Computed values

DFT (r2SCAN) predicts that tetragonal Ca<sub>2</sub>GaSn in #123 has a calculated bandgap energy of 0.00 eV. DFT (r2SCAN) predicts that hexagonal Sc<sub>3</sub>PdGa<sub>3</sub>Ge<sub>2</sub> in #189 has a calculated bandgap energy of 0.00 eV. hybrid DFT (HSE06) gives tetragonal RbCdF<sub>2</sub>Cl in #99 a calculated bandgap energy of 5.03 eV. hybrid DFT (HSE06) predicts that AgPS in Pnma (at 3 GPa) has a calculated bandgap energy of 0.83 eV. DFT (r2SCAN) predicts that cubic Ba<sub>2</sub>TlTaO<sub>6</sub> in #225 (in the Ra<sub>2</sub>TlTaO<sub>6</sub> lattice) has a calculated bandgap energy of 2.67 eV. HSE06+D3(BJ) gives monoclinic Mg<sub>6</sub>TeS<sub>5</sub> in #8 a calculated bandgap energy of 3.38 eV. hybrid DFT (HSE06) predicts that rhombohedral ZnMg<sub>3</sub>S<sub>3</sub>Se in #160 ((11-20) biaxial strain, ε = +1%) has a calculated bandgap energy of 3.20 eV. hybrid DFT (HSE06) gives Rh2PdAl in P4/mmm a calculated bandgap energy of 0.00 eV. DFT (LDA) gives orthorhombic Zn<sub>2</sub>TiO<sub>4</sub> in #74 a calculated bandgap energy of 1.51 eV. As measured, Zn2TiO4 (cubic inverse spinel, Fd-3m) has an optical gap of 3.44 eV (direct Tauc plot, phase assigned within multiphase powder, diffuse reflectance Tauc plot). HISS gives orthorhombic PdSnSb<sub>2</sub> in #65 a calculated bandgap energy of 0.00 eV. mBEEF gives monoclinic MoSnS<sub>3</sub>Se in #12 a calculated bandgap energy of 0.00 eV. hybrid DFT (HSE06) predicts that tetragonal CsRb<sub>2</sub>KH<sub>4</sub> in #123 ((001) biaxial strain, ε = -1.5%) has a calculated bandgap energy of 3.16 eV. hybrid DFT (HSE06) predicts that β-Sn in I41/amd (-3.6% uniaxial strain along [100], other dimensions held) has a calculated bandgap energy of 0.00 eV. Experiment gives unstrained Sn (I41/amd) a band gap of 0 eV (a metal, no gap). SG4 gives monoclinic Cu<sub>2</sub>HgSnSeTe<sub>3</sub> in #8 a calculated bandgap energy of 0.00 eV. DFT (LDA) predicts that AsTe3 in Pmmm (on the lattice of SbTe3) has a calculated bandgap energy of 0.00 eV. AM05 gives hexagonal Co<sub>6</sub>ZnGaSi<sub>4</sub> in #191 a calculated bandgap energy of 0.00 eV. DFT (LDA) gives cubic HfNbCr<sub>4</sub> in #216 ((110) biaxial strain, ε = -1.5%) a calculated bandgap energy of 0.00 eV. hybrid DFT (HSE06) gives trigonal Ta<sub>2</sub>C in #162 a calculated bandgap energy of 0.00 eV. In experiments on Ta2C (hexagonal), the band gap is 0 eV (metallic, no gap). r²SCAN+D3(BJ) gives orthorhombic Ca<sub>3</sub>GeO in #74 ((001) biaxial strain, ε = +0.75%) a calculated bandgap energy of 0.34 eV. Measurements on Ca3GeO (Imma) find an optical gap of 0.8 eV (from a Tauc plot for a direct gap, at room temperature, by diffuse reflectance, on a pressed powder). LDA (VWN) predicts that Ni3Ga in Pm-3m has a calculated bandgap energy of 0.00 eV. Experimentally, Ni3Ga (Pm-3m) has a band gap of 0 eV (Cu3Au type, a metal, no gap). HISS+SOC gives AgZnGaSe3 in Cm a calculated bandgap energy of 1.50 eV. r²SCAN+D3(BJ)-ATM+SOC predicts that trigonal WTi<sub>3</sub>SSe<sub>7</sub> in #156 (in the WMo<sub>3</sub>SSe<sub>7</sub> lattice) has a calculated bandgap energy of 0.00 eV. HISS predicts that sodium barium strontium phosphide (Na2BaSrP2) in P-4m2 has a calculated bandgap energy of 2.07 eV. hybrid DFT (HSE06) predicts that tetragonal Cr<sub>8</sub>Al<sub>3</sub>B in #89 has a calculated bandgap energy of 0.00 eV.